{"formula": "GaAlS3", "sg": "Cc", "case": "+1.5% uniaxial deformation along [001]", "xc": "HSE06", "calculated energy gap [eV]": 3.32}
{"formula": "Ti2RuRh", "sg": "Fm-3m", "xc": "MS-PBEl", "calculated energy gap [eV]": 0.00}
{"formula": "Hg4STe3", "sg": "C2/m", "xc": "HSE03", "calculated energy gap [eV]": 0.00}
{"formula": "YGa2Si2", "sg": "C2/m", "xc": "vdW-DF3-opt2", "calculated energy gap [eV]": 0.00}
{"formula": "GaAlAs2", "sg": "Cm", "xc": "evGW@r2SCAN", "calculated energy gap [eV]": 2.00}
{"formula": "Cs2AgIrCl6", "sg": "P-3m1", "xc": "M06-HF", "calculated energy gap [eV]": 9.65}
{"formula": "Ge3N4", "sg": "I-43d", "xc": "evGW0@r2SCAN", "calculated energy gap [eV]": 3.74}
{"formula": "SnCl3Br", "sg": "Pmn21", "case": "at 1.5 GPa", "xc": "GLLB-SC", "calculated energy gap [eV]": 5.03}
{"formula": "KLi2Sb", "sg": "Fm-3m", "xc": "PBEsol", "calculated energy gap [eV]": 1.46}
{"formula": "Pt3O8", "sg": "R-3", "xc": "PBEsol", "calculated energy gap [eV]": 0.00}
{"formula": "RbCdIrBr4Cl2", "sg": "C2", "case": "+3.6% isotropic strain within the (100) plane", "xc": "PBEsol", "calculated energy gap [eV]": 1.82}
{"formula": "Si3Ge2Sn", "sg": "I-4m2", "case": "at 3 GPa", "xc": "HSE06", "calculated energy gap [eV]": 0.69}
{"formula": "In2Se2BrI", "sg": "Cm", "xc": "RS-DDH", "calculated energy gap [eV]": 2.83}
{"formula": "vacancy-ordered double perovskite Rb2PtCl6", "xc": "PBEsol", "calculated energy gap [eV]": 1.78}
{"formula": "Li2MgZnH6", "sg": "R3", "xc": "optB88-vdW", "calculated energy gap [eV]": 2.33}
{"formula": "L12 Mn3Ge", "sg": "Pm-3m", "case": "+2% biaxial strain in the (001) plane", "xc": "r2SCAN", "calculated energy gap [eV]": 0.00, "experimental value": "unstrained Mn3Ge (phase not stated): band gap 0 eV (a metal, no gap)"}
{"formula": "DyIrSi3", "sg": "I4mm", "xc": "HSE12s", "calculated energy gap [eV]": 0.00}
{"formula": "In2Al3As5", "sg": "I-4m2", "case": "at 2 GPa", "xc": "r2SCANh", "calculated energy gap [eV]": 2.08}
{"formula": "CdInGaTe4", "sg": "I-4", "xc": "M05-2X", "calculated energy gap [eV]": 4.08}
{"formula": "ZnS", "sg": "P3m1", "case": "+0.8% isotropic strain within the (0001) plane", "xc": "GW (G₀W₀@PBE)", "calculated energy gap [eV]": 3.28, "experimental value": "unstrained ZnS (zincblende, F-43m): band gap 3.68 eV (300 K)"}
{"formula": "Ga2Te5", "sg": "I4/m", "case": "+2.4% biaxial strain in the (001) plane", "xc": "HSE06", "calculated energy gap [eV]": 1.74, "experimental value": "Ga2Te5 (I4/m): smallest direct gap 1.36 eV (film, optical absorption corrected for scattering)"}
{"formula": "Bi5SbWO12", "sg": "P1", "case": "+1.5% isotropic strain within the (010) plane", "xc": "DD-PBE0", "calculated energy gap [eV]": 3.48}
{"formula": "YTaO4", "sg": "Cmc21", "xc": "HSEsol", "calculated energy gap [eV]": 5.18, "experimental value": "YTaO4 (phase not stated): optical gap 5.0 eV (luminescence excitation spectrum)"}
{"formula": "CaIn2SnO6", "sg": "R3", "xc": "HSE06", "calculated energy gap [eV]": 3.35}